Calculated properties

Compound & Space group & Case & Method & Density of states within about 0.2 eV of the Fermi level [states/eV per atom] & Spin polarisation near the Fermi level [%] & Largest spin moment on one atom [μB] & Energy relative to the unstrained cell [meV/atom] & Uniaxial stress, positive in tension [GPa] & expt. \\
\hline
Cu4 Ti3 & No. 139 & -0.5% uniaxial strain along [001] & HSE & 0.304 & -4.47 & 0.562 & 0.195 & -0.710 & unstrained Cu4 Ti3 (I4/mmm): ordered moment = 0.17 μB (single crystal, for Ti, 5 K, single-crystal neutron diffraction) \\